r2SCAN predicts that Cu$_3$Ag$_2$Ge (R$\bar{3}$m, #166) has a phonon resistivity ρ$_{ph}$ perpendicular to c at room temperature of 14.44 μΩ cm, a c-axis electron-phonon resistivity at room temperature of 9.122 μΩ cm, a λ$_e$-ph of 0.436 and a mean free path l$_e$ of conduction electrons at room temperature of 9.527 nm.

In the lab, Zn2GeO4 (R-3) shows a volume of 13.41 Å³/atom (diffraction). r2SCAN gives Zn2GeO4 (Imma) a cell volume per atom of 10.4 Å^3/atom.

When Lu2Si2O7 (C2/m) is measured, the optical gap is 7.15 eV (10 K, exciton peak in synchrotron VUV luminescence excitation). HISS+SOC gives beta-Lu$_2$Si$_2$O$_7$ a computed E$_{gap}$ of 7.45 eV.

LDA (VWN) gives InY$_3$ (P4/mmm, #123) a density of states N(E) averaged over approximately E$_F$ ± 0.2 eV of 1.239 states/eV per atom and an average v$_F$ of 2.204 10⁵ m/s.

HSE06 gives AlTa (Cmcm, #63) (remark: without LO-TO splitting) a highest Γ-point phonon frequency of 399 1/cm.

PBEsol gives RhSrRbF$_6$ (P312, #149) a Hill-averaged shear modulus G$_H$ of 18.10 GPa, a VRH Young's modulus of 48.79 GPa, a c$_{11}$ of 81.60 GPa, a c$_{12}$ of 52.19 GPa and a c$_{13}$ of 42.68 GPa.

In experiments on unstrained ZnTe (F-43m), the band gap is 2.39 eV (2 K). HSE06 predicts that ZnTe (F$\bar{4}$3m, #216) (-2.4% uniaxial strain along [110]) has a computed E$_{gap}$ of 2.16 eV.

WC predicts that TlAlK$_2$Te$_4$ (I$\bar{4}$2m, #121) has an E$_f$ of -0.63 eV per atom.